Simulation summary

[MACE-MPA-0 (machine-learned potential)] tetragonal WO₃ (space group P4/nmm, No. 129), under biaxial strain of -1.5% in the (110) plane (remark: without LO-TO splitting): highest phonon wavenumber at q = 0 (without LO–TO splitting) = 1016 cm-1
[SevenNet-l3i5 (machine-learned potential)] ordered NaTa₀.₅Nb₀.₅O₃ (space group Pmm2, No. 25): cell volume per atom = 12.9 Å3/atom
[DFT (PBE)] palladinite (PdO): cell volume per atom = 13.0 Å3/atom; vs expt.: volume 12.23 Å³/atom (diffraction)
[DFT (PBEsol)] KAlTe2 (space group I4/mcm), +2% biaxial strain in the (001) plane, other dimensions held (remark: without LO-TO splitting): highest phonon wavenumber at q = 0 (without LO–TO splitting) = 334 cm-1
[DFT-LDA] Ru₂IrNi (space group P2/m, No. 10), P = 20 GPa: D(E) averaged from about 0.2 eV below to about 0.2 eV above EF = 1.091 states/eV per atom, average Fermi velocity = 4.264 10⁵ m/s
[r2SCAN meta-GGA] Si₇C (space group C2/m, No. 12), under biaxial strain of +1.5% in the (001) plane: maximum first-shell C–neighbour separation r_max = 2.144 angstrom, lattice strain perpendicular to the (001) planes = -0.672 %
[r2SCAN meta-GGA] CsScMo2O8 (space group P-3m1) (remark: doubtful): mh* (harmonic average over directions) = 3.497 m₀
[DFT-LDA] CaPbHf₂O₆ (space group Amm2, No. 38) (remark: doubtful: it includes the strain energy of another functional's geometry): formation energy per atom = -3.29 eV atom⁻¹
[revPBE] Y₃TaO₇ (space group Cmcm, No. 63): calculated minimum direct band gap = 3.610 eV
[DFT (PBEsol)] InAl₂P₃ (space group I4̄m2, No. 119): ρ = 3.296 g/cm3, avg. NN distance rNN = 2.401 angstrom, cell parameter a = 3.963 angstrom, c-axis lattice parameter = 16.79 angstrom, average nearest-neighbor distance at the 4-coordinate P site = 2.427 angstrom
[r2SCAN meta-GGA] ThIr₂Si₂ (space group P4/nmm, No. 129), under biaxial strain of +3% in the (001) plane: cell parameter a = 4.302 angstrom, c-axis lattice parameter = 9.658 angstrom, ρ = 12.49 g/cm3, avg. NN distance rNN = 2.579 angstrom, shortest center-to-vertex distance in the Si coordination polyhedron = 2.392 angstrom, maximum first-shell Si–neighbour separation r_max = 2.493 angstrom
[PET-OMAD-S (machine-learned potential)] TiSi (space group Cmmm), +2.25% shear strain between [010] and [001]: minimum optical phonon frequency ω_min at the Γ point (imaginary modes negative) = 188.9 cm-1